Simulation summary

Q: What does PBE+D3(BJ) give for cubic CsHgCl3 (+1.5% uniaxial strain parallel to [110]) (remark: without LO-TO splitting)?
A: The maximum zone-center phonon frequency (no LO-TO splitting) is 221 cm-1.

Task: estimate the optB88-vdW result for CoAg (P3m1, #156) (ε_biax = -0.5% in the (0001) plane).
Answer: DOS within ~0.2 eV of E_F 0.609 states/eV per atom, Fermi velocity averaged over the Fermi surface 4.588 10⁵ m/s, spin polarization near E_F -50.39 % and highest spin magnetic moment among all atomic sites 1.660 μ_B

Q: What does DFT-PBEsol give for SrZn2 (P6/mmm, #191) (P = 3 GPa)?
A: The Fermi velocity averaged over the Fermi surface is 5.514 10⁵ m/s.

Q: What does DFT-PBEsol give for HfZr3Se8 (P-42m, #111)?
A: The computed band-gap energy is 0.35 eV.

Task: estimate the SCAN result for cubic LaAlO3 (+1% uniaxial strain parallel to [110]).
Answer: computed band-gap energy 3.85 eV
In the lab, unstrained LaAlO3 (perovskite, R-3c) shows a band gap of 5.6 eV.

Task: estimate the AM05 result for CuFePt2F12 (P-1, #2) (remark: doubtful: it includes the strain energy of another functional's geometry).
Answer: ΔH_f -1.61 eV/atom

Q: What does PBE+D3(BJ) give for PbSiP2 (P3m1, #156)?
A: The ΔH_f is 0.08 eV/atom.

Task: estimate the MACE-MPA-0 (machine-learned potential) result for In2GaSbAs2 (P3m1, #156).
Answer: average volume per atom 30.0 Å³ per atom

Task: estimate the rigid-ion Morse (force field) result for CaMgO2 (R-3m, #166).
Answer: average volume per atom 11.5 Å³ per atom

Task: estimate the vdW-DF-C09 result for MgSnN2 (P3m1) (on the lattice of MgGeN2).
Answer: min. optical phonon freq. at Γ (imag. as negative) 82.30 cm-1

Task: estimate the DFT-PBEsol result for fluorite CaF2 (remark: without LO-TO splitting).
Answer: maximum zone-center phonon frequency (no LO-TO splitting) 319 cm-1
Measurements on it find a highest zone-centre phonon of 323 cm⁻¹ (fluorite, single crystal, 300 K, Raman spectroscopy).

Q: What does rVV10 give for GaSbTe3 (R3m, #160)?
A: The DOS within ~0.2 eV of E_F is 0.347 states/eV per atom.